Computed values

TiIrSi [P-62m]
functional: PBEsol
calculated energy gap: 0.00 eV

Sc2VPO8 [#119], under 1.5 GPa pressure
functional: DD-r2SCANH
calculated energy gap: 5.37 eV
experiment: ScV0.5P0.5O4 (alloy, I41/amd) at ambient pressure: band gap 3.46 eV (295 K, diffuse reflectance)

anti-ReO3-type Na3N
functional: M06-SX
calculated energy gap: 0.00 eV

InNiGaF6 [P312]
functional: PBEsol+DMFT
calculated energy gap: 4.27 eV

TcF6 [#148]
functional: HSE06+D3(BJ)
remark: doubtful: a missing or small moment may come from starting with too little spin, or none
calculated energy gap: 0.00 eV

Sr9Cd4Bi9 [#55], (010) plane strained biaxially by -1%
functional: HSE06
calculated energy gap: 0.00 eV

Pb8Cd2SeS5Te4 [#8]
functional: LDA
calculated energy gap: 0.47 eV

Ta4CoNi [#66]
functional: HSE06
calculated energy gap: 0.00 eV

Sr4As2ClBr [#2], under 1.5 GPa pressure
functional: r²SCAN
calculated energy gap: 0.76 eV

Pd2B [#58], uniaxial ε_[010] = -2.4%, ε⊥ = 0
functional: r²SCAN
calculated energy gap: 0.00 eV

Hf3ZrRu4 [C2/m]
functional: HISS
calculated energy gap: 0.00 eV

C4H10Cl2N10Zn [C2/c], at 16 GPa
functional: HISS
calculated energy gap: 6.15 eV

Zn2CdO3 [#36]
functional: LDA
calculated energy gap: 0.22 eV

Al6Se5S [P3m1], at 0.5 GPa
functional: LDA
calculated energy gap: 1.13 eV

YZr2Ge4 [#71]
functional: HSE06
calculated energy gap: 0.00 eV

KTaO2 [R3m]
functional: HSE06
calculated energy gap: 2.29 eV

Co3Pt3NiSn [Amm2]
functional: r²SCAN
calculated energy gap: 0.00 eV

TiZrVTe6 [#8], (001) plane strained biaxially by +0.8%
functional: r2SCAN+rVV10
calculated energy gap: 0.00 eV

Ge2Te2Se [#36]
functional: r²SCAN
calculated energy gap: 0.00 eV

MnAl [#221], (001) plane strained biaxially by +0.8%
functional: PBEsol+SOC
calculated energy gap: 0.00 eV

LiCd2GaTe4 [#121]
functional: HSE06
calculated energy gap: 2.17 eV

Ta4Co7Ag [#166], uniaxial strain ∥ [1-100]: -2%
functional: HSEsol
calculated energy gap: 0.00 eV

TiZr6Bi [#148]
functional: HSEsol
calculated energy gap: 0.00 eV

Ni2Se3S [#12], (010) plane strained biaxially by +1.5%
functional: LDA
calculated energy gap: 0.00 eV

Sc2O2Se [#164]
functional: HSEsol
calculated energy gap: 1.98 eV

CdZn6S7 [#160]
functional: r²SCAN
calculated energy gap: 2.13 eV

foordite SnNb2O6, (001) plane strained biaxially by +3%
functional: LDA
calculated energy gap: 1.85 eV
experiment: unstrained SnNb2O6 (C2/c): band gap 2.4 eV

Ga6AsSb5 [#25]
functional: HSE06
calculated energy gap: 0.69 eV

Zn2SeTe [R3m], R3m order with 50% unlike pairs
functional: HSE06
calculated energy gap: 1.51 eV
experiment: ZnSe0.5Te0.5 (alloy, F-43m): band gap 2.12 eV

Ag2Cu4Pt [Imm2]
functional: PBEsol
calculated energy gap: 0.00 eV

Ge7Si [#115], uniaxial ε_[100] = +2%, ε⊥ = 0
functional: HSE03
calculated energy gap: 0.49 eV

ZnC2N2S2 [#15]
functional: LDA
calculated energy gap: 2.37 eV